With DFT (PBEsol), we obtain for ZnO (under uniaxial strain of +1.5% in the [0001] direction) a transverse speed of sound in a polycrystal of 2.660 km/s and an elastic Debye temperature of 391.8 K. Experiment gives unstrained ZnO (P63mc) a Debye temperature of 414 K (calorimetric, T→0 limit from published cryogenic heat capacities). Experiment gives unstrained ZnO (zincite, P63mc) a transverse speed of sound of 2.95 km/s.
Calculations on tetragonal ordered AlP0.5As0.5 in I-42d with DFT (LDA) yield a transverse speed of sound in a polycrystal of 3.758 km/s and an elastic Debye temperature of 450.3 K.
Calculations on rhombohedral InNaSe2 in R-3m ((0001) biaxial strain, ε = -1.2%) with DFT (PBEsol) yield a transverse speed of sound in a polycrystal of 2.251 km/s and an elastic Debye temperature of 260.5 K.
Calculations on Sc3PbSe4 in Pm-3m with PET-OMAD-S (machine-learned potential) yield a transverse speed of sound in a polycrystal of 2.219 km/s and an elastic Debye temperature of 264.0 K.
Calculations on L12 Al3Ti with DFT (PBEsol) yield a transverse speed of sound in a polycrystal of 4.644 km/s and an elastic Debye temperature of 615.4 K. In the lab, Al3Ti (I4/mmm) shows a Debye temperature of 681 K (single crystal, 295 K, from elastic constants, ultrasonic velocities).
With DFT (PBEsol), we obtain for SrLa in P4/mmm a transverse speed of sound in a polycrystal of 1.402 km/s and an elastic Debye temperature of 135.0 K.
With DFT (PBEsol), we obtain for rhombohedral ordered In0.5Ga0.5N in R3m (under uniaxial strain of -1.5% in the [0001] direction) a transverse speed of sound in a polycrystal of 3.222 km/s and an elastic Debye temperature of 453.4 K.
Calculations on cubic AgFe3 in Pm-3m with MACE-MPA-0 (machine-learned potential) yield a transverse speed of sound in a polycrystal of 2.429 km/s and an elastic Debye temperature of 341.9 K.
With PET-OMAD-S (machine-learned potential), we obtain for cubic ordered HgTe0.25S0.75 in P-43m a transverse speed of sound in a polycrystal of 1.347 km/s and an elastic Debye temperature of 149.8 K.
With DFT (PBEsol), we obtain for wurtzite ZnS (initialized in the wurtzite phase) a transverse speed of sound in a polycrystal of 2.835 km/s and an elastic Debye temperature of 352.3 K. Experiment gives ZnS (F-43m) a transverse speed of sound of 2.78 km/s (from the shear modulus and density). Experiment gives ZnS (sphalerite, F-43m) a Debye temperature of 310 K.
Calculations on cubic Bi3Y4As in Pm-3m with DFT (PBEsol) yield a transverse speed of sound in a polycrystal of 2.231 km/s and an elastic Debye temperature of 240.8 K.
With PET-OMAD-S (machine-learned potential), we obtain for monoclinic Y3Li2NaS6 in C2/m a transverse speed of sound in a polycrystal of 2.944 km/s and an elastic Debye temperature of 354.9 K.
With DFT (PBEsol), we obtain for γ2′-CdAu a transverse speed of sound in a polycrystal of 1.260 km/s and an elastic Debye temperature of 161.5 K.
Calculations on rhombohedral ordered Sc0.5Ga0.5N in R-3m ((0001) biaxial strain, ε = +1%) with DFT (PBEsol) yield a transverse speed of sound in a polycrystal of 4.115 km/s and an elastic Debye temperature of 626.3 K.
With PET-OMAD-S (machine-learned potential), we obtain for Cd4Te3S in Cm a transverse speed of sound in a polycrystal of 1.543 km/s and an elastic Debye temperature of 163.5 K.
Calculations on trigonal HfSiC2 in P3m1 ((0001) biaxial strain, ε = -1.6%) with DFT (PBEsol) yield a transverse speed of sound in a polycrystal of 2.716 km/s and an elastic Debye temperature of 388.9 K.
Calculations on tetragonal ordered Rb0.5K0.5Cl in P4/mmm with PET-OMAD-S (machine-learned potential) yield a transverse speed of sound in a polycrystal of 1.901 km/s and an elastic Debye temperature of 196.6 K. Experiment gives Rb0.5K0.5Cl (alloy, rock salt, Fm-3m) a transverse speed of sound of 1.851 km/s (300 K, Hill average from single-crystal constants, resonance) and a Debye temperature of 191 K (300 K, from elastic constants, Hill average from single-crystal constants, resonance).
Calculations on Mg3Lu2Sc in P-3m1 with PET-OMAD-S (machine-learned potential) yield a transverse speed of sound in a polycrystal of 2.071 km/s and an elastic Debye temperature of 238.3 K.
With DFT (PBEsol), we obtain for zinc-blende GeC a transverse speed of sound in a polycrystal of 5.080 km/s and an elastic Debye temperature of 730.1 K.
Calculations on tetragonal PbSnTe2 in P4/mmm with DFT (PBEsol) yield a transverse speed of sound in a polycrystal of 1.973 km/s and an elastic Debye temperature of 205.0 K. As measured, Pb0.50Sn0.50Te (alloy, NaCl structure, Fm-3m) has a Debye temperature of 181.7 K (from elastic constants, from room-temperature elastic constants).
Calculations on cubic ordered Zn0.25Hg0.75Se in P-43m with DFT (PBEsol) yield a transverse speed of sound in a polycrystal of 1.492 km/s and an elastic Debye temperature of 166.3 K.
Calculations on MgGeN2 in R3m (+0.75% biaxial strain in the (0001) plane) with DFT (PBEsol) yield a transverse speed of sound in a polycrystal of 4.017 km/s and an elastic Debye temperature of 580.0 K.
With optB88-vdW, we obtain for cubic Sc3LaAs4 in Pm-3m a transverse speed of sound in a polycrystal of 3.113 km/s and an elastic Debye temperature of 358.9 K.
With PET-OMAD-S (machine-learned potential), we obtain for TaNb3Ru4Sb4 in P-43m a transverse speed of sound in a polycrystal of 2.491 km/s and an elastic Debye temperature of 311.5 K.
With DFT (PBEsol), we obtain for Sc3InN4 in Pm-3m a transverse speed of sound in a polycrystal of 5.050 km/s and an elastic Debye temperature of 735.4 K.
Calculations on Cu2SiO3 in Cmc21 with DFT (PBEsol) yield a transverse speed of sound in a polycrystal of 1.971 km/s and an elastic Debye temperature of 290.8 K.
Calculations on trigonal AlInScN3 in P3m1 (under uniaxial strain of +3% in the [0001] direction) with DFT (PBEsol) yield a transverse speed of sound in a polycrystal of 4.477 km/s and an elastic Debye temperature of 667.8 K.
Calculations on BaHgO2 in R-3m (-1% biaxial strain in the (0001) plane) with DFT (PBEsol) yield a transverse speed of sound in a polycrystal of 1.314 km/s and an elastic Debye temperature of 155.5 K.
Calculations on Li8SeO3 in Pm-3m with DFT (PBE) yield a transverse speed of sound in a polycrystal of 3.496 km/s and an elastic Debye temperature of 528.0 K.
With DFT (PBEsol), we obtain for cubic ordered K0.25Na0.75Cl in Pm-3m a transverse speed of sound in a polycrystal of 2.493 km/s and an elastic Debye temperature of 284.1 K.
With PET-OMAD-S (machine-learned potential), we obtain for tetragonal RuSiO4 in I4_1md a transverse speed of sound in a polycrystal of 4.845 km/s and an elastic Debye temperature of 770.0 K.
Calculations on B2NP in P3m1 (+5.4% shear strain between [11-20] and [1-100]) with DFT (PBEsol) yield a transverse speed of sound in a polycrystal of 7.416 km/s and an elastic Debye temperature of 1183 K.